First-principles data

Formula & Symmetry & Method & Remark & Result & experimental value \\
\hline
KAgZnBr4 & P21/m & r2SCAN+rVV10 shifted to the HSE06 gap & - & direct absorption onset at α = 1 μm⁻¹ 4.35 eV; computed onset energy in excess of the band gap Eg 0.35 eV; direct absorption onset at α = 10 μm⁻¹ 5.20 eV; direct absorption coefficient at 589 nm 0.00 per μm; theoretical maximum power conversion efficiency of a 0.5 μm thick solar cell from direct absorption 0.0 % & - \\
EuSi & Cmcm & r²SCAN & - & E_form -0.68 eV atom⁻¹ & - \\
Mg8Ga2Sn & C2/m & r²SCAN & - & elastic stiffness C11 67.7 GPa; elastic stiffness C12 25.3 GPa; elastic stiffness C13 31.2 GPa; elastic stiffness C22 93.3 GPa; elastic stiffness C23 28.7 GPa; elastic stiffness C33 85.6 GPa & - \\
SrIrIn3Ga & Pmma & r²SCAN & - & elastic stiffness C44 55.4 GPa; elastic stiffness C55 39.3 GPa; elastic stiffness C66 51.8 GPa & - \\
C8H7NO3S & P21/m & r2SCAN+rVV10 & - & atomic volume 10.1 Å^3/atom & volume 10.72 Å³/atom (173 K, diffraction) \\
SrCrAtO6 & P312 & r²SCAN & - & modulus of the Cr atomic spin moment with SO coupling 1.78 Bohr magnetons & - \\
Ni15Sb4As & P4/mmm & r²SCAN & - & magnetic moment 0.09 μB per atom & - \\
NH4MnCl3 & P21/c & r2SCAN+U+rVV10 & - & electron density-of-states effective mass 8.1 m_e; conduction band effective density of states Nc at 300 K 5.8e+20 cm⁻³; spacing of the two lowest conduction bands in the spin channel of the CBM 0.00 eV; separation between the spin-up and spin-down conduction band minima 0.01 eV; valence-band hole effective mass 4.5 m_e; effective hole mass for density of states calculations 4.6 m_e & - \\
PtSiSb & P21/c & HSE & - & computed energy gap 0.34 eV & - \\
NiAsSe & Pca21 & r²SCAN & - & imaginary dielectric function ε2 (interband only) at 3 eV 22; imaginary dielectric function ε2 (interband only) at 5 eV 8.3 & - \\
Sc2Ti2BiSb & I4mm & r²SCAN & metallic, and in good metals electrons carry most of the heat & Pugh's ductility index (B/G) 1.78; longitudinal wave speed cL 4.60 km s⁻¹; transverse speed of sound 2.61 km s⁻¹; Debye-averaged speed of sound 2.90 km s⁻¹; Debye temperature θD 308 K; κ_min 0.70 W/m·K & - \\
Zr3BrCl7 & P3m1 & r2SCAN+rVV10 & - & computed minimum direct energy gap 1.07 eV & - \\
NbPd9Sn2 & P4/mmm & r²SCAN & - & atomic volume 15.8 Å^3/atom & - \\
MnCo & Imma & r²SCAN & - & average atomic basin volume of manganese from Bader analysis 11.8 Å3; average atomic basin volume of cobalt from Bader analysis 13.0 Å3 & - \\
Ba2Fe(BO3)2 & P-1 & r2SCAN+U shifted to the HSE06 gap & - & direct absorption onset at α = 1 μm⁻¹ 5.35 eV; computed onset energy in excess of the band gap Eg 1.29 eV; direct absorption onset at α = 10 μm⁻¹ 5.90 eV; direct absorption coefficient at 589 nm 0.00 per μm; theoretical maximum power conversion efficiency of a 0.5 μm thick solar cell from direct absorption 0.0 % & - \\
Y3Ni2Ge2 & Immm & r²SCAN & - & 400–700 nm absorption cross section per volume of a sphere in water in the small-particle limit 22 μm²/μm³; 700–1350 nm absorption cross section per volume of a sphere in water in the small-particle limit 5.8 μm²/μm³ & - \\
C16H12N8Zn & C2/c & r2SCAN+rVV10 & - & average atomic basin volume of zinc from Bader analysis 9.0 Å3; average atomic basin volume of carbon from Bader analysis 9.9 Å3; average atomic basin volume of nitrogen from Bader analysis 17.3 Å3; average atomic basin volume of hydrogen from Bader analysis 6.4 Å3 & - \\
Ta2RuTe4 & P-1 & r2SCAN+rVV10 & - & atomic volume 26.2 Å^3/atom & - \\
UCrB4 & Pbam & r²SCAN & - & magnetic moment 0.00 μB per atom & - \\
NiAl2GeO6 & R3 & r2SCAN+U & - & Pugh's ductility index (B/G) 1.77; longitudinal wave speed cL 8.97 km s⁻¹; transverse speed of sound 5.09 km s⁻¹; Debye-averaged speed of sound 5.66 km s⁻¹; Debye temperature θD 809 K; κ_min 2.5 W/m·K & - \\
ordered Ta2Ge0.5Si0.5C & P-6m2 & r²SCAN & - & Fermi-level DOS including spin-orbit effects 0.29 per eV per atom & - \\
RbHoSeS & R3m & r2SCAN+rVV10 shifted to the HSE06 gap & - & refractive index n (λ → ∞) 2.21; high-frequency dielectric constant 4.88; index of refraction n for 589 nm light 2.33; birefringence in the long-wavelength limit 0.093; birefringence value (Δn) at λ = 589 nm 0.124; V-number 14 & - \\
Pd6AuIn & C2/m & r²SCAN & metallic, and in good metals electrons carry most of the heat & Pugh's ductility index (B/G) 3.52; longitudinal wave speed cL 4.31 km s⁻¹; transverse speed of sound 1.96 km s⁻¹; Debye-averaged speed of sound 2.21 km s⁻¹; Debye temperature θD 262 K; κ_min 0.73 W/m·K & - \\
Cs2PtCl4F2 & I4/mmm & r2SCAN+rVV10 & - & F 2p orbital occupancy per atom 5.6; VBM-referenced center of mass of the occupied F 2p partial DOS -3.05 eV & - \\